[r2SCAN+rVV10] Mo3CoP4 (P-6m2): average volume per atom = 13.7 Å³/atom
[r2SCAN] Ge1 Os2 Re2 Tc5 (Amm2): average volume per atom = 14.2 Å³/atom
[r2SCAN+rVV10] Bi3 In1 Zn3 (P3): average volume per atom = 26.7 Å³/atom
[r2SCAN] As1 Ca2 Cu1 Ge1 In1 (P2₁/m): average volume per atom = 21.7 Å³/atom
[r2SCAN] Al2 Hf1 Nd1 (Cmcm): average volume per atom = 23.1 Å³/atom
[r2SCAN] ZnGaAlO4 (Imma): average volume per atom = 9.9 Å³/atom
[r2SCAN] Fe5CoGaGe (P4/mmm): average volume per atom = 12.2 Å³/atom
[r2SCAN+rVV10] Ti2VSiP5 (P4/nmm): average volume per atom = 13.1 Å³/atom
[r2SCAN] Ge1 O5 Zn3 (P2₁/c): average volume per atom = 13.0 Å³/atom
[r2SCAN+rVV10] Bi1 La1 S5 Sn1 (Pnma): average volume per atom = 23.1 Å³/atom
[r2SCAN+rVV10] Sn2VO4F (P21/c): average volume per atom = 13.3 Å³/atom
[r2SCAN+rVV10] pyrite-type MgTe2 (Pa-3): average volume per atom = 29.1 Å³/atom [measured: volume 28.89 Å³/atom (diffraction)]
[r2SCAN+rVV10] antifluorite rubidium telluride (Fm3̄m): average volume per atom = 50.7 Å³/atom
[r2SCAN+rVV10] Al1 As3 Cd1 Ge1 (Pc): average volume per atom = 24.1 Å³/atom
[r2SCAN] In1 N5 Zr3 (P6₃mc): average volume per atom = 13.8 Å³/atom
[r2SCAN] Cs4NaAgBi2 (C2/m): average volume per atom = 47.0 Å³/atom
[r2SCAN] In2IrO5 (P21/c): average volume per atom = 11.7 Å³/atom
[r2SCAN] Ca3 Ge1 Hf2 (Pmmn): average volume per atom = 30.4 Å³/atom
[r2SCAN+rVV10] Al1 Pd1 Sc1 Te5 (P3̄m1): average volume per atom = 28.8 Å³/atom
[r2SCAN] Co5 Ge1 (R32): average volume per atom = 11.1 Å³/atom
[r2SCAN+rVV10] Bi1 O6 Ti2 (P3̄1m): average volume per atom = 11.8 Å³/atom
[HSE06] Fe3ScO6 (C2/c): average volume per atom = 11.2 Å³/atom
[r2SCAN] Fe4 Ni2 Pt1 (I4/mmm): average volume per atom = 12.2 Å³/atom
[r2SCAN] Mn2 Nb1 Si1 (Fm3̄m): average volume per atom = 12.4 Å³/atom